When orthorhombic ZnSnN2 in Pna21 is calculated with r²SCAN, the volumetric mass density is 6.53 g/cm^3, the formation energy ΔEcp relative to the most competing phases is -69 meV/atom and the E_coh is 3.64 eV per atom.

We ran the study of a defect (r2SCAN, against HSE06's band edges) on C_i in body-centered tetragonal NbO2 in I41/a and found that its defect formation energy for a midgap Fermi level, minimized over the allowed atomic chemical potentials is 3.82 eV and its midgap interstitial formation energy E_form relative to the elemental phase is 3.82 eV.

We ran r²SCAN on Sr2Pt4SbAs2 in I-4m2 and found that its modulus of rigidity is 20 GPa and its Young's modulus (Y) is 57 GPa.

We ran r2SCAN+rVV10 on copper aluminum bismuth phosphide (CuAl31Bi16P16) in C2 and found that its heat of formation is -0.27 eV per atom.

When the (20-23) surface of Ti4SiN3 in P63/mmc is calculated with r2SCAN+rVV10, the surface energy per unit area is 2.27 J/m2.

We ran r²SCAN on sulvanite-type Cu3VTe4 (temperature: 300, doping: 20) and found that its complexity factor (n-type, 10²⁰ carriers/cm³, 300 K) is 4.1, its best-to-worst-axis S²σ ratio at 300 K, at the electron concentration that maximises the best-axis S²σ is 1.0, its Fermi surface complexity factor at 300 K for a hole concentration of 10²⁰ cm⁻³ is 2.0 and its best-to-worst-axis S²σ ratio at 300 K, at the hole concentration that maximizes the best-axis S²σ is 1.0.

When γ-PbGe4O9 is calculated with r²SCAN, the volume is 12.8 Å^3/atom. Measurements on PbGe4O9 (C2) find a volume of 12.59 Å³/atom (diffraction).

When olivine-type NaErGeO4 is calculated with HSE06 (remark: 4f levels left out), the calculated band gap is 5.53 eV.